Simulation summary

crystal; space group; system; method; remark; result; expt.
LaRu4P12; Im-3; +1% uniaxial strain along [001], other dimensions held; r2SCAN; -; "DOS near EF (about ±0.4 eV) 0.216 states/eV per atom; ΔE vs. the undeformed cell 1.506 meV/atom; applied uniaxial stress (σ > 0 for tension) 3.062 GPa"; -
HfTiTa2Si8; No. 6; (001) biaxial strain, ε = -2.4%; PBEsol; -; DOS near EF (about ±0.4 eV) 0.400 states/eV per atom; -
Ge9Si2C5; No. 6; -; PBEsol; -; DOS near EF (about ±0.4 eV) 0.279 states/eV per atom; -
Ti2VCN2; No. 12; -; LAK; -; DOS near EF (about ±0.4 eV) 0.404 states/eV per atom; -
Mn3NiSb3As5; Pm; -; PBE; not the ground state; "DOS near EF (about ±0.4 eV) 0.569 states/eV per atom; degree of spin polarisation around EF -42.44 %; largest local magnetic moment (spin contribution) 1.138 μ_B"; -
Rh3Te8; No. 148; -0.75% [1-100] uniaxial strain; PBEsol; -; "DOS near EF (about ±0.4 eV) 0.338 states/eV per atom; ΔE vs. the undeformed cell 0.488 meV/atom; applied uniaxial stress (σ > 0 for tension) -0.819 GPa"; -
ordered PtS0.5Se1.5; No. 6; -; r2SCAN+rVV10; -; DOS near EF (about ±0.4 eV) 0.179 states/eV per atom; -
MnFe2Ga; No. 139; (001) biaxial strain, ε = +0.75%; WC; -; "DOS near EF (about ±0.4 eV) 0.818 states/eV per atom; largest local magnetic moment (spin contribution) 2.210 μ_B"; -
MgMn6Sn6; No. 191; moments aligned ferromagnetically; r2SCAN; -; "DOS near EF (about ±0.4 eV) 0.531 states/eV per atom; degree of spin polarisation around EF -13.65 %; largest local magnetic moment (spin contribution) 2.960 μ_B"; MgMn6Sn6 (P6/mmm): ordered moment = 2.32 μB (powder, for Mn, 2 K, neutron diffraction)
Ta2MoReS8; No. 8; +2.4% biaxial (100) strain at constant perpendicular cell length; PBEsol; doubtful; DOS near EF (about ±0.4 eV) 0.234 states/eV per atom; -
Hf2Al3C4; P63/mmc; -; revPBE; -; DOS near EF (about ±0.4 eV) 0.099 states/eV per atom; -
TiV3O8; P2/m; at 5 GPa; LDA; -; "DOS near EF (about ±0.4 eV) 0.556 states/eV per atom; degree of spin polarisation around EF 53.79 %; largest local magnetic moment (spin contribution) 0.839 μ_B"; -
Zr5Sn3O; No. 193; +4.5% shear, axes [0001] and [1-100]; r2SCAN; -; "DOS near EF (about ±0.4 eV) 0.479 states/eV per atom; ΔE vs. the undeformed cell 7.319 meV/atom; shearing stress (τ) 2.801 GPa"; -
Pb8Sb4OH2; No. 139; keeping the Ba8Sb4OH2 lattice; vdW-DF; -; DOS near EF (about ±0.4 eV) 0.419 states/eV per atom; -
Mo3Ni2Si10; I4/mmm; -; LAK; -; DOS near EF (about ±0.4 eV) 0.336 states/eV per atom; -
TaW2HfS8; No. 187; -; LDA; -; DOS near EF (about ±0.4 eV) 0.272 states/eV per atom; -